Simulation summary

We ran DFT-PBEsol on TlAgSe [P4/nmm] and found that its atomic volume is 24 Å³ per atom. When TlAgSe (Pnma) is measured, the volume is 25.11 Å³/atom (diffraction).
When Ni₂PdPtSi₂ [No. 11] (2:2 superlattice) is calculated with DFT (r2SCAN), the formation enthalpy is -0.7 eV/atom.
We ran MACE-MPA-0+D3(BJ) (machine-learned potential) on BaSr₂TeSeS [No. 1] (2:2 superlattice) and found that its atomic volume is 33 Å³ per atom.
We ran DFT (r2SCAN) on HfTiCo₂B₆ [No. 12] (2:2 superlattice) and found that its D(E) averaged from about 0.4 eV below to about 0.4 eV above EF is 0.229 states/eV per atom.
We ran DFT (r2SCAN) on IrRh₂Al₃ [No. 123] and found that its formation enthalpy is -1.1 eV/atom.
We ran DFT (r2SCAN) on Co3Ni3Pt2 [Pmmn] (2 + 2 superlattice) and found that its net magnetic moment μ is 1.1 μ_B/atom.
When AgCu6In [P-6m2] is calculated with PET-MAD-S 1.6 (machine-learned potential), the B0 is 117 GPa.
We ran DFT (r2SCAN) on CsKCeI₅Br [No. 8] (1:1 superlattice) and found that its density ρ is 4.099 g/cm3, its mean nearest-neighbor separation is 3.099 Å, its lattice parameter along the a axis is 14.49 Å, its cell length b is 8.366 Å, its c is 6.965 Å and its β (conventional cell) is 99.83 degrees.
We ran DFT-PBEsol on SrCaO₂ [No. 164] (3:3 superlattice) and found that its hole eff. mass (directional harmonic avg.) is 1.012 m_e, its G_VRH is 66.91 GPa, its polycrystalline Young's modulus (Hill) is 165.0 GPa, its Voigt-Reuss-Hill Poisson ratio ν_VRH is 0.233, its polycrystalline longitudinal sound velocity is 6.645 km/s and its vt (polycrystal) is 3.921 km/s.
We ran HSE12s on a two-dimensional crystal of SiS₂ and found that its theoretical energy gap is 2.3 eV.
We ran OFR2 on MnCoFe₂ [No. 123] (1:1 superlattice) and found that its atomic volume is 11 Å³ per atom.
We ran OFR2 on Rb₂Cd₂SbBi [No. 99] (remark: doubtful: it includes the strain energy of another functional's geometry) and found that its formation enthalpy is -0.4 eV/atom.